Computed values

With GGA-PBEsol, we obtain for ordered Sn0.2Si0.8C (R3m, no. 160) a unit-cell parameter a of 3.173 Å, a unit cell dimension c of 39.21 Å, a crystallographic density D_x of 4.241 g/cm^3, a mean distance to the closest neighbouring atom of 1.902 Å, a shortest C–X distance (X in the first shell) of 1.850 Å and a longest C–neighbour distance in the first coordination sphere of 2.052 Å.
Calculations on C1 V2 (P-3m1, no. 164) with GGA-PBEsol yield an electronic density of states near the Fermi level (within about 0.2 eV) of 0.538 states/eV per atom, a Fermi velocity averaged over the Fermi surface of 2.162 10⁵ m/s, a Hill-averaged shear modulus G_H of 91.82 GPa, a Young's modulus (Voigt–Reuss–Hill average) of 243.8 GPa, an elastic modulus C11 of 467.0 GPa and an elastic modulus C12 of 139.5 GPa.
Calculations on orthorhombic PVO4 (Cmcm, no. 63) (-3.6% uniaxial strain along [100]) with r²SCAN (remark: not the ground state) yield a magnetic moment of 0.33 μ_B/atom.
Measurements on unstrained LiNbO3 (R-3) find a volume of 11.26 Å³/atom (diffraction). Calculations on ilmenite-type LiNbO3 (R-3) (-1.2% biaxial strain in the (10-10) plane) with GGA-PBEsol yield a cell volume per atom of 10.8 Å^3/atom.
Calculations on Co4PtGe (P-6m2) with r²SCAN yield an electronic density of states near the Fermi level (within about 0.2 eV) of 0.985 states/eV per atom, a spin polarization near E_F of -66.43 % and a highest spin moment of any atom of 1.990 μB.
With SevenNet-0 (machine-learned potential), we obtain for scandium orthotantalate (ScTaO4) (Cmc21, no. 36) (-1.5% uniaxial strain along [010]) a cell volume per atom of 12.9 Å^3/atom.
With PET-OMat-S (machine-learned potential), we obtain for a 2D form of Pt1 S4 Sn1 (+1% biaxial strain in its plane) a strain energy per atom of 2.269 meV per atom and a mean in-plane 2D stress (positive = tensile) of 0.936 N/m.
As measured, unstrained ThSb2 (P4/nmm) has a volume of 28.97 Å³/atom (diffraction). Calculations on thorium diantimonide (ThSb2) (P4/nmm, no. 129) (+0.75% biaxial strain in the (110) plane) with PET-OMat-S (machine-learned potential) yield a cell volume per atom of 30.2 Å^3/atom.
In experiments on unstrained CaHBr (P4/nmm), the volume is 19.62 Å³/atom (diffraction). Calculations on CaHBr (P4/nmm) (+2% biaxial strain in the (001) plane) with SevenNet-l3i5+D3(BJ) (machine-learned potential) yield a cell volume per atom of 19.3 Å^3/atom.
With GGA-PBEsol, we obtain for Fe9 Pd2 Pt1 (Cmmm, no. 65) (+1.8% shear strain between [100] and [010]) a magnetic moment of 2.06 μ_B/atom.
Calculations on C2 Nb1 Ti1 (P4/mmm, no. 123) (at 3 GPa) with GGA-PBE (remark: without LO-TO splitting) yield an ω_max(Γ) of 604 cm^-1.
Calculations on Bi2GaInO6 (P-6m2) with SevenNet-0+D3(BJ) (machine-learned potential) yield a B_0 of 143 GPa.